Computed values

Calculations on the (311) surface of ceria (CeO2) (space group Fm-3m) (9.8 Å film) with HISS yield a valence band maximum below the vacuum level of 6.65 eV. In the lab, CeO2 (Fm-3m) shows an ionisation energy of 7.55 eV (film, (111) face, photoelectron spectroscopy).

With PET-OMat-S (machine-learned potential), we obtain for a (001)-oriented surface of Pd2Au4In3 (space group C2/c, monoclinic) (film thickness 5.1 Å) an E_surf of 0.58 J/m2.

With hybrid DFT (HSE06), we obtain for CuAgTlAlS4 (space group I-4, tetragonal) a formation energy of -0.58 eV atom⁻¹.

Calculations on the Nb(Mo)^0 defect in Nb2VMo (space group Fm-3m, cubic) (periodic cell with 32 atoms) with DFT (LDA) yield a DOS near EF (about ±0.4 eV) of 1.286 states/eV per atom.

With DFT (r2SCAN), we obtain for a (100)-oriented surface of Ca4YSe5 (space group I4/m, tetragonal) (film thickness 9.2 Å) an E_surf of 0.73 J/m2.

With hybrid DFT (HSE06), we obtain for CoNi2AgAl4 (space group P4/mmm, tetragonal) a DOS near EF (about ±0.4 eV) of 0.214 states/eV per atom, a spin polarization around the Fermi energy of -16.86 % and a highest spin moment of any atom of 1.425 μB.

With DFT (r2SCAN), we obtain for a (100)-oriented surface of NiAgZn4 (space group C2/m, monoclinic) (film thickness 12.9 Å) a work function Φ of 3.73 eV.

With HISS, we obtain for a (110)-oriented surface of CuBO2 (space group I-42d, tetragonal) (film thickness 6.1 Å) an electron affinity χ of 2.42 eV.